Simulation summary

CdI₂ (cadmium iodide) (space group No. 156) by r2SCAN+rVV10 => volume per atom 35.9 Å^3/atom; vs observed: CdI2 (R-3m): volume = 35.47 Å³/atom (diffraction)
Eu3MnAlS7 (space group P63) by DFT-r2SCAN => volume per atom 22.5 Å^3/atom